Experimentally, V (Im-3m) has a work function of 4.3 eV. LDA gives the (10-10) surface of V [Im-3m] (11.1 Å film) a work function of 4.25 eV.

PBEsol gives the (100) surface of SrCaSi4 [I-4m2] (6.5 Å film) a work function of 3.60 eV.

BEEF-vdW gives tetragonal UCuSb2(1 0 1) surface [P4/nmm, #129] (t_film = 3.9 Å) a work function of 4.50 eV.

optPBE-vdW gives orthorhombic Ca3Pt2Au(0 1 0) surface [Cmmm, #65] (t_film = 14.7 Å) a work function of 2.94 eV.

HSEsol predicts that tetragonal Hf3Ru2Ir(1 1 0) surface [P4/mmm, #123] (t_film = 9.2 Å) (remark: doubtful) has a work function of 4.49 eV.

HISS predicts that tetragonal MoAl4(1 0 0) surface [I4/m, #87] (t_film = 9.8 Å) has a work function of 4.71 eV.

HSE06 gives monoclinic CrIrNi(0 1 0) surface [P21/m, #11] (t_film = 6.2 Å) a work function of 5.11 eV.

PBEsol predicts that the (010) surface of La2AgCu [Pmn21] (22.4 Å film) has a work function of 2.57 eV.

PBEsol gives trigonal MnRh3Ga2(11-20) surface [P-3m1, #164] (t_film = 8.5 Å) a work function of 4.77 eV.

r2SCAN predicts that tetragonal MgY2S3(1 0 0) surface [I4/mmm, #139] (t_film = 7.6 Å) has a work function of 2.95 eV.

HSE06 predicts that monoclinic Ru2Si(0 0 1) surface [C2/m, #12] (t_film = 16.2 Å) has a work function of 4.42 eV.

HSE06 gives the (110) surface of Au3Ag2Sn2 [C2/m] (7.6 Å film) (remark: doubtful: the cells may differ in a second way, such as a distortion that only some of them made, so their differences needn't come from the stated change) a work function of 4.44 eV.

r2SCAN gives monoclinic copper diphosphide(0 0 1) surface [P21/c, #14] (t_film = 10.3 Å) a work function of 5.35 eV.

r2SCAN gives orthorhombic ZrPdSn(0 0 1) surface [Pnma, #62] (t_film = 11.8 Å) a work function of 4.67 eV.

LDA predicts that tetragonal V3B2(1 0 0) surface [P4/mbm, #127] (t_film = 11.4 Å) has a work function of 4.45 eV.

PBEsol predicts that the (001) surface of BaRh4Sn6 [I-42m] (14.4 Å film) has a work function of 4.25 eV.

r²SCAN+SOC predicts that tetragonal Mg3IrAu2(1 1 0) surface [P4/mmm, #123] (t_film = 4.4 Å) has a work function of 3.70 eV.

PBEsol gives rhombohedral PdRhSe3(10-10) surface [R-3, #148] (t_film = 7.3 Å) a work function of 5.07 eV.

r2SCAN gives tetragonal GaAl2P2Sb(1 0 0) surface [I-4m2, #119] (t_film = 6.0 Å) a work function of 5.07 eV.

vdW-DF-C09 predicts that orthorhombic MoRuAl4(1 0 0) surface [Cmmm, #65] (t_film = 9.0 Å) has a work function of 4.30 eV.

PBEsol predicts that monoclinic NbPt2Pd6(0 0 1) surface [C2/m, #12] (t_film = 11.8 Å) has a work function of 5.09 eV.

PBEsol predicts that tetragonal BaRh2Zn2(1 0 0) surface [I4/mmm, #139] (t_film = 9.0 Å) has a work function of 3.66 eV.

r2SCAN gives tetragonal TaW4(1 0 0) surface [I4/m, #87] (t_film = 7.1 Å) a work function of 4.42 eV.

r²SCAN+D3(BJ)-ATM gives tetragonal Ag3Cu2(1 0 1) surface [P4/nmm, #129] (t_film = 11.2 Å) a work function of 4.24 eV.

MS1 predicts that a film with its surfaces parallel to the (100) planes of La3PtTe2 (around 9 Å in thickness, indices relative to the ordered structure's axes) has a work function of 2.95 eV.

PBEsol gives the (10-10) surface of Cu2Al [P-3m1] (3.6 Å film) a work function of 4.03 eV.

r2SCAN predicts that the (110) surface of V3Ni2 [I4/mmm] (3.5 Å film) has a work function of 4.16 eV.

r2SCAN gives orthorhombic LaAlGe2(0 0 1) surface [Cmcm, #63] (t_film = 7.1 Å) a work function of 3.54 eV.

PBEsol predicts that cubic Sb5Se8(0 0 1) surface [F-43m, #216] (t_film = 5.8 Å) has a work function of 4.69 eV.

HSE06 gives cubic ZrRuSb(1 1 0) surface [F-43m, #216] (t_film = 15.5 Å) a work function of 3.91 eV.

PBEsol gives rhombohedral BaMgPdAl(11-20) surface [R3m, #160] (t_film = 6.7 Å) a work function of 2.97 eV.

r2SCAN gives tetragonal Mg3Rh2Cu(1 0 1) surface [P4/mmm, #123] (t_film = 11.9 Å) a work function of 3.55 eV.